Simulation summary

tetragonal Pb2ScTe3F [I4mm, tetragonal], pressure: 3 GPa by GGA-PBE (remark: doubtful) => unit-cell parameter c 14.32 Å
tetragonal Mn2CoAu [P4/mmm, tetragonal] by GGA-PBEsol (remark: not the ground state; doubtful) => unit-cell parameter c 6.210 Å
tetragonal EuSrTi2O6 [I-42m, tetragonal], +2% biaxial strain parallel to (100) by GGA-PBEsol => unit-cell parameter c 7.998 Å, calculated density 5.983 g/cm³, mean nearest-neighbour (NN) spacing 2.087 Å, minimum first-shell distance around Eu 2.531 Å, distance from europium to the furthest atom in its first coordination sphere 3.049 Å, ε⊥ (normal to the (100) plane) -1.441 %
tetragonal ordered Sc0.5Al0.5N [P4/mmm, tetragonal], +1.6% biaxial strain parallel to (100) by GGA-PBEsol => unit-cell parameter c 4.379 Å, calculated density 4.079 g/cm³, mean nearest-neighbour (NN) spacing 2.156 Å, minimum first-shell distance around Sc 2.156 Å, distance from scandium to the furthest atom in its first coordination sphere 2.189 Å, ε⊥ (normal to the (100) plane) -0.601 %
tetragonal ordered Sr0.5Ca0.5MnBi2 [P4mm, tetragonal], uniaxially strained by -2.4% along [100] by GGA-PBE (remark: not the ground state) => unit-cell parameter c 11.06 Å, calculated density 7.761 g/cm³, mean nearest-neighbour (NN) spacing 3.077 Å, minimum first-shell distance around Mn 2.825 Å, distance from manganese to the furthest atom in its first coordination sphere 2.850 Å, average transverse strain 0.875 %
trigonal ZrSiO4 [P-3m1, trigonal] by GGA-PBE (remark: doubtful) => unit-cell parameter c 10.27 Å, average Zr-site bond length (4 nearest neighbors) 1.925 Å
tetragonal ordered Hf0.5Zr0.25Ti0.25O2 [P-42m, tetragonal], uniaxially strained by +1.6% along [100] by GGA-PBE => unit-cell parameter c 5.069 Å, calculated density 7.838 g/cm³, mean nearest-neighbour (NN) spacing 2.001 Å, minimum first-shell distance around Zr 2.104 Å, distance from zirconium to the furthest atom in its first coordination sphere 2.366 Å, average transverse strain -0.461 %
tetragonal VO2 [I4/mmm, tetragonal], +0.5% biaxial strain parallel to (100) by r²SCAN => unit-cell parameter c 5.822 Å, calculated density 1.964 g/cm³, mean nearest-neighbour (NN) spacing 1.769 Å, minimum first-shell distance around V 1.768 Å, distance from vanadium to the furthest atom in its first coordination sphere 1.772 Å, ε⊥ (normal to the (100) plane) -1.179 %; vs lab value: unstrained VO2 (P21/c): density 4.65 g/cm³
rhombohedral BaZnF4 [R-3m, rhombohedral], pressure: 10 GPa by GGA-PBEsol (remark: doubtful) => unit-cell parameter c 17.62 Å
rhombohedral BaTiF6 [R-3, rhombohedral] by GGA-PBE (remark: doubtful) => unit-cell parameter c 15.67 Å
HgZnS2 [P3m1], -1% biaxial strain in the (10-10) plane by GGA-PBEsol => unit-cell parameter c 6.513 Å, calculated density 6.230 g/cm³, mean nearest-neighbour (NN) spacing 2.369 Å, minimum first-shell distance around Hg 2.498 Å, distance from mercury to the furthest atom in its first coordination sphere 2.511 Å, ε⊥ (normal to the (10-10) plane) 1.094 %
Ni2In-type Rb2S by GGA-PBEsol (remark: doubtful) => unit-cell parameter c 7.337 Å
tetragonal GaZn2 [I4/mmm, tetragonal] by GGA-PBEsol (remark: doubtful) => unit-cell parameter c 11.88 Å
hexagonal BAs [P63/mmc, hexagonal] by rev-vdW-DF2 (remark: doubtful) => unit-cell parameter c 7.326 Å
Zr2Ag [I4/mmm], +2% uniaxial strain along [100] by GGA-PBE => unit-cell parameter c 11.92 Å, calculated density 7.433 g/cm³, mean nearest-neighbour (NN) spacing 3.037 Å, minimum first-shell distance around Ag 3.037 Å, distance from silver to the furthest atom in its first coordination sphere 3.328 Å, average transverse strain -0.689 %; vs lab value: unstrained Zr2Ag (I4/mmm): a = 3.246, c = 12.004 Å (diffraction)
rhombohedral ordered Mg0.5Cd0.5Se [R3m, rhombohedral], +0.5% biaxial strain parallel to (10-10) by GGA-PBE => unit-cell parameter c 21.17 Å, calculated density 4.300 g/cm³, mean nearest-neighbour (NN) spacing 2.624 Å, minimum first-shell distance around Se 2.605 Å, distance from selenium to the furthest atom in its first coordination sphere 2.685 Å, ε⊥ (normal to the (10-10) plane) -0.495 %
trigonal ScInGa2O6 [P-3m1, trigonal], -3% biaxial strain parallel to (10-10) by GGA-PBEsol => unit-cell parameter c 11.53 Å, calculated density 5.992 g/cm³, mean nearest-neighbour (NN) spacing 1.951 Å, minimum first-shell distance around In 2.155 Å, distance from indium to the furthest atom in its first coordination sphere 2.200 Å, ε⊥ (normal to the (10-10) plane) 3.150 %
PbBi2SnO6 [R3], +1% biaxial strain in the (10-10) plane by LDA => unit-cell parameter c 14.81 Å, calculated density 9.182 g/cm³, mean nearest-neighbour (NN) spacing 2.161 Å, minimum first-shell distance around Sn 2.057 Å, distance from tin to the furthest atom in its first coordination sphere 2.136 Å, ε⊥ (normal to the (10-10) plane) -1.288 %
beta-quartz SiO2, -0.75% biaxial strain parallel to (10-10) by GGA-PBEsol => unit-cell parameter c 5.521 Å, calculated density 2.422 g/cm³, mean nearest-neighbour (NN) spacing 1.613 Å, minimum first-shell distance around O 1.612 Å, distance from oxygen to the furthest atom in its first coordination sphere 1.615 Å, ε⊥ (normal to the (10-10) plane) 0.775 %; vs lab value: unstrained SiO2 (high quartz (hexagonal, called α in source), P6222): density 2.533 g/cm³ (high-temperature form); unstrained SiO2 (β-quartz, P6222): a = 4.999, c = 5.459 Å
tetragonal ordered W0.75Mo0.25O3 [P4, tetragonal], -1% biaxial strain parallel to (100) by GGA-PBEsol => unit-cell parameter c 7.843 Å, calculated density 6.565 g/cm³, mean nearest-neighbour (NN) spacing 1.819 Å, minimum first-shell distance around Mo 1.729 Å, distance from molybdenum to the furthest atom in its first coordination sphere 1.894 Å, ε⊥ (normal to the (100) plane) 0.217 %
tetragonal perovskite KNbO3, -1.6% biaxial strain parallel to (001) by GGA-PBE (remark: doubtful) => unit-cell parameter c 4.474 Å, calculated density 4.325 g/cm³, ε⊥ (normal to the (001) plane) 6.287 %; vs lab value: unstrained KNbO3 (Amm2): density 4.59 g/cm³ (298 K); unstrained KNbO3 (tetragonal, P4mm): a = 3.997, c = 4.064 Å (phase above 224 C)
tetragonal MnFe2Al [I4/mmm, tetragonal], -0.75% biaxial strain parallel to (100) by GGA-PBEsol => unit-cell parameter c 5.545 Å, calculated density 7.423 g/cm³, mean nearest-neighbour (NN) spacing 2.404 Å, minimum first-shell distance around Al 2.406 Å, distance from aluminum to the furthest atom in its first coordination sphere 2.422 Å, ε⊥ (normal to the (100) plane) 0.382 %
trigonal AuSbTe2 [P3m1, trigonal] by GGA-PBEsol (remark: doubtful) => unit-cell parameter c 7.696 Å
RuZrMo4N6 [P3m1], +1% uniaxial strain along [1-100] by GGA-PBE => unit-cell parameter c 17.01 Å, calculated density 8.751 g/cm³, mean nearest-neighbour (NN) spacing 2.156 Å, minimum first-shell distance around Ru 2.076 Å, distance from ruthenium to the furthest atom in its first coordination sphere 2.260 Å, average transverse strain -0.279 %
trigonal AuBiS2 [P3m1, trigonal], pressure: 6 GPa by GGA-PBEsol (remark: doubtful) => unit-cell parameter c 6.506 Å, average Au-site bond length (4 nearest neighbors) 2.494 Å
hexagonal NaMg14Nb [P-6m2, hexagonal], +3% biaxial strain parallel to (11-20) by GGA-PBEsol => unit-cell parameter c 10.46 Å, calculated density 2.058 g/cm³, mean nearest-neighbour (NN) spacing 3.068 Å, minimum first-shell distance around Nb 3.028 Å, distance from niobium to the furthest atom in its first coordination sphere 3.230 Å, ε⊥ (normal to the (11-20) plane) -1.902 %
defect chalcopyrite HgAl2Se4, +1.5% biaxial strain parallel to (110) by GGA-PBEsol => unit-cell parameter c 10.94 Å, calculated density 5.232 g/cm³, mean nearest-neighbour (NN) spacing 2.449 Å, minimum first-shell distance around Se 2.410 Å, distance from selenium to the furthest atom in its first coordination sphere 2.672 Å, ε⊥ (normal to the (110) plane) -0.945 %; vs lab value: HgAl2Se4 (spinel, Fd-3m): density 6.06 g/cm³ (metastable high-pressure phase, X-ray density); unstrained HgAl2Se4 (I-4): c = 10.74 Å
tetragonal Cs2SnICl5 [I4mm, tetragonal], +3% biaxial strain parallel to (100) by GGA-PBE => unit-cell parameter c 10.98 Å, calculated density 3.277 g/cm³, mean nearest-neighbour (NN) spacing 2.841 Å, minimum first-shell distance around Cl 2.470 Å, distance from chlorine to the furthest atom in its first coordination sphere 2.492 Å, ε⊥ (normal to the (100) plane) -1.731 %
tetragonal PbCd4S4Se [I-4m2, tetragonal], +3% biaxial strain parallel to (100) by LDA => unit-cell parameter c 31.14 Å, calculated density 5.283 g/cm³, mean nearest-neighbour (NN) spacing 2.568 Å, minimum first-shell distance around S 2.523 Å, distance from sulfur to the furthest atom in its first coordination sphere 2.823 Å, ε⊥ (normal to the (100) plane) -3.191 %
MgCu2 [I4/mmm] by GGA-PBE (remark: doubtful) => unit-cell parameter c 8.873 Å, distance from copper to the furthest atom in its first coordination sphere 3.200 Å
19H-SiC, +1% biaxial strain parallel to (10-10) by GGA-PBE => unit-cell parameter c 48.66 Å, calculated density 3.104 g/cm³, mean nearest-neighbour (NN) spacing 1.901 Å, minimum first-shell distance around Si 1.900 Å, distance from silicon to the furthest atom in its first coordination sphere 1.924 Å, ε⊥ (normal to the (10-10) plane) -0.319 %; vs lab value: unstrained SiC (P63mc): density 3.217 g/cm³ (green abrasive grain, 99.5% SiC); unstrained SiC (α, 19-layer, P3m1): a = 3.073, c = 47.75 Å
tetragonal CaHCl [P4/nmm, tetragonal] by GGA-PBE (remark: doubtful) => unit-cell parameter c 7.774 Å; vs lab value: a = 3.851, c = 6.861 Å (PbFCl type)